First-principles data

Crystal & Symmetry & Case & Functional & Volume [Å³/atom] & expt. \\
\hline
Pt3Ni5 & R3m & spins ferromagnetic & r²SCAN & 12.8 & - \\
Cu$_{2}$BiSbS$_{2}$H$_{4}$ & Amm2, orthorhombic & - & PBEsol & 15.7 & - \\
C$_{2}$H$_{12}$B$_{2}$N$_{2}$ & P2$_{1}$/c, monoclinic & pressurized to 2 GPa & rVV10 & 6.6 & C2H12B2N2 (P21/c) at ambient pressure: volume = 7.55 Å³/atom (100 K, diffraction) \\
PdCuBiSeS & Cmc2$_{1}$, orthorhombic & - & r²SCAN & 21.0 & - \\
MgMoN$_{2}$ & P6$_{3}$/mmc, hexagonal & uniaxially strained by -0.5% along [11$\bar{2}$0] & PBEsol & 9.5 & unstrained MgMoN2 (P63/mmc): volume = 9.68 Å³/atom (298 K, diffraction) \\
CBrN & I4mm, tetragonal & - & SevenNet-0+D3(BJ) (machine-learned potential) & 24.2 & - \\
In$_{2}$Te$_{2}$S$_{3}$ & C2/m, monoclinic & - & rev-vdW-DF2 & 28.1 & - \\
Ti2Ta5 & I4/mmm & -2.4% biaxial strain in the (100) plane & SG4 & 17.1 & - \\
Nb$_{3}$Ru$_{4}$Sn & R$\bar{3}$m, rhombohedral & - & PET-MAD-S 1.6 (machine-learned potential) & 16.0 & - \\
ordered Mg$_{0.25}$Cd$_{0.75}$Se & C2/m, monoclinic & uniaxially strained by +1% along [100] & CHGNet 0.3.0 (machine-learned potential) & 23.5 & - \\
Mg$_{2}$CuScS$_{4}$ & Pmm2, orthorhombic & - & r²SCAN & 21.9 & - \\
SnY4SbS2 & P2/m, #10 & - & HSE03 & 25.4 & - \\